{"formula": "Cd2Sc2InGaO8", "sg": "C2/m, no. 12", "case": "-3% biaxial (010) strain at constant perpendicular cell length", "xc": "WC", "electron effective mass m* [m₀]": 0.26}
{"formula": "MoB2 (molybdenum diboride)", "sg": "P6/mmm, no. 191", "case": "using the VB2 cell parameters", "observed": "unstrained MoB2 (phase not stated): Debye temperature 534 K (calorimetric, low-temperature heat capacity)", "xc": "r²SCAN", "θ_D from elastic constants [K]": 898.0}
{"formula": "lanthanum aluminum arsenide (La2AlAs3)", "sg": "P-6m2, no. 187", "case": "at 1 gigapascals", "xc": "GGA-PBE", "near-Fermi-level density of states (DOS, window half-width ≈ 0.2 eV) [states/eV per atom]": 0.444}
{"formula": "nickel aluminum oxide (NiAl4O7)", "sg": "Cmcm, no. 63", "xc": "PBE+U", "formation enthalpy [eV atom⁻¹]": -3.01}
{"formula": "CoRu3GeSi3", "sg": "Pm, no. 6", "xc": "PET-OMat-S (machine-learned potential)", "formation enthalpy [eV atom⁻¹]": -0.44}
{"formula": "LiNbNCl", "sg": "P-6m2, no. 187", "case": "at 3 gigapascals", "xc": "GGA-PBEsol", "volume change [%]": -4.315}
{"formula": "GeSi3O8", "sg": "Pmmm, no. 47", "case": "at 10 gigapascals", "xc": "GGA-PBEsol", "electron effective mass m* [m₀]": 0.46}
{"formula": "tungsten molybdenum rhenium sulfide (WMo2ReS8)", "sg": "Pmm2, no. 25", "case": "+1.5% axial strain along [001] at fixed cross-section", "xc": "PBE+D3(BJ)", "nearest-neighbor distance averaged over all atoms [Å]": 2.396, "shortest W–X distance (X in the first shell) [Å]": 2.405, "longest center-to-vertex distance in the W coordination polyhedron [Å]": 2.411}
{"formula": "LiCaIn2 intermetallic", "sg": "F-43m, no. 216", "xc": "GGA-PBEsol", "density [g/cm^3]": 4.955, "nearest-neighbor distance averaged over all atoms [Å]": 3.111, "lattice constant a [Å]": 7.185, "⟨d_NN⟩ (Ca site, 8-fold coordination) [Å]": 3.111}
{"formula": "Sn2GeTe6", "case": "sheet", "xc": "GGA-PBEsol", "near-Fermi-level density of states (DOS, window half-width ≈ 0.2 eV) [states/eV per atom]": 0.700}
{"formula": "lutetium indium gallium oxide (LuInGa2O6)", "sg": "P-3m1, no. 164", "xc": "HSE", "calculated VBM–CBM gap [eV]": 3.61}
{"formula": "CrVBi2 intermetallic", "sg": "P-3m1, no. 164", "case": "-0.8% isotropic strain within the (0001) plane", "xc": "GGA-PBE", "near-Fermi-level density of states (DOS, window half-width ≈ 0.2 eV) [states/eV per atom]": 0.820, "spin polarisation of the electronic states near the Fermi level [%]": 53.14, "largest atomic spin magnetic moment [Bohr magnetons]": 3.003}
{"formula": "VMoSSeTe2", "sg": "P3m1", "xc": "WC", "near-Fermi-level density of states (DOS, window half-width ≈ 0.4 eV) [states/eV per atom]": 0.365, "spin polarisation of the electronic states near the Fermi level [%]": -21.52, "largest atomic spin magnetic moment [Bohr magnetons]": 0.667}
{"formula": "Li3N", "sg": "P6/mmm", "case": "+1% biaxial strain in the (0001) plane", "xc": "PET-OMAD-S+D3(BJ) (machine-learned potential)", "remark": "without LO-TO splitting", "ω_max(Γ) [1/cm]": 765}
{"formula": "indium gallium aluminum antimonide (InGaAlSb3)", "sg": "P3m1, no. 156", "xc": "MACE-MPA-0+D3(BJ) (machine-learned potential)", "V/N [Å³/atom]": 30.6}
{"formula": "SiO2 (silica)", "sg": "I4/mmm, no. 139", "case": "at 3 gigapascals", "observed": "SiO2 (P3221) at ambient pressure: volume 12.58 Å³/atom (298 K, diffraction)", "xc": "non-SCC DFTB (tight binding)", "V/N [Å³/atom]": 16.3}
{"formula": "Co2PCl", "sg": "R3m, no. 160", "xc": "rev-vdW-DF2", "magnetic moment per atom [μ_B/atom]": 0.38}
{"formula": "BiMnO3 (bismuth manganite)", "sg": "R3m, no. 160", "case": "-2% isotropic strain within the (11-20) plane", "xc": "GGA-PBE", "V/N [Å³/atom]": 12.6}
{"formula": "fluorite-type CoSi2", "sg": "Fm-3m", "observed": "Young's modulus 160 GPa, C11 225 GPa (single crystal, 298 K, ultrasonic), C12 138 GPa (single crystal, 298 K, ultrasonic)", "xc": "DFT-LDA", "near-Fermi-level density of states (DOS, window half-width ≈ 0.2 eV) [states/eV per atom]": 0.332, "average v_F [10⁵ m/s]": 7.654, "VRH shear modulus G [GPa]": 76.05, "Hill-averaged Young's modulus [GPa]": 202.7, "elastic stiffness coefficient c11 [GPa]": 273.3, "elastic stiffness coefficient c12 [GPa]": 166.5}
{"formula": "GaB3N2As2", "sg": "Pmm2, no. 25", "xc": "r²SCAN", "remark": "doubtful: it includes the strain energy of another functional's geometry", "formation enthalpy [eV atom⁻¹]": 0.09}
{"formula": "6H-zinc sulphide", "xc": "PBEsol+D3", "softest optical mode frequency at q = 0 (negative if unstable) [1/cm]": 47.10}
{"formula": "InGa3O6", "sg": "Cm", "case": "at 4.5 GPa", "xc": "GGA-PBEsol", "longest center-to-vertex distance in the Ga coordination polyhedron [Å]": 2.075, "volume change [%]": -8.539}
{"formula": "GeBiSbSe4", "case": "sheet, biaxially strained in plane by +1.2%", "xc": "PET-OMat-S (machine-learned potential)", "strain energy [meV atom⁻¹]": 1.481, "average in-plane stress (tensile positive) [N/m]": 0.945}
{"formula": "SiCO4", "sg": "Cmmm, no. 65", "case": "at 5 gigapascals", "xc": "DFT-LDA", "lattice constant a [Å]": 5.745, "b [Å]": 5.781, "density [g/cm^3]": 4.262, "volume change [%]": -3.560}
{"formula": "CuF2 (copper(II) fluoride)", "case": "sheet, using the AgF2 cell parameters", "xc": "GGA-PBEsol", "electron work function [eV]": 7.13}
{"formula": "BiSbSTe2", "sg": "Cm", "xc": "PET-OMAD-S (machine-learned potential)", "formation enthalpy [eV atom⁻¹]": -0.21}
{"formula": "Ta10Ge5Si", "sg": "Fmm2, no. 42", "case": "+2.4% biaxial (001) strain at constant perpendicular cell length", "xc": "GGA-PBEsol", "near-Fermi-level density of states (DOS, window half-width ≈ 0.4 eV) [states/eV per atom]": 0.397, "strain energy [meV atom⁻¹]": 27.02, "direction-averaged in-plane stress σ_ip (positive for tension) [GPa]": 10.66}
{"formula": "AlB2As3", "sg": "P-6m2, no. 187", "xc": "r²SCAN", "remark": "doubtful: it includes the strain energy of another functional's geometry", "formation enthalpy [eV atom⁻¹]": 0.21}
{"formula": "CdHgSSe", "sg": "R3m", "case": "+0.8% uniaxial strain along [0001]", "xc": "DFT-LDA", "remark": "without LO-TO splitting", "ω_max(Γ) [1/cm]": 263}
{"formula": "Ba3ZrRuSnO9", "sg": "Amm2, no. 38", "xc": "TPSS", "magnetic moment per atom [μ_B/atom]": 0.13}
{"formula": "spinel-type Fe2AlO4", "xc": "GGA-PBE", "remark": "doubtful: it includes the strain energy of another functional's geometry", "formation enthalpy [eV atom⁻¹]": -1.82}
{"formula": "AuI", "case": "sheet", "xc": "GGA-PBE", "remark": "doubtful", "nearest-neighbor distance averaged over all atoms [Å]": 2.651, "lattice constant a [Å]": 5.990, "b [Å]": 6.795, "⟨d_NN⟩ (I site, 2-fold coordination) [Å]": 2.651}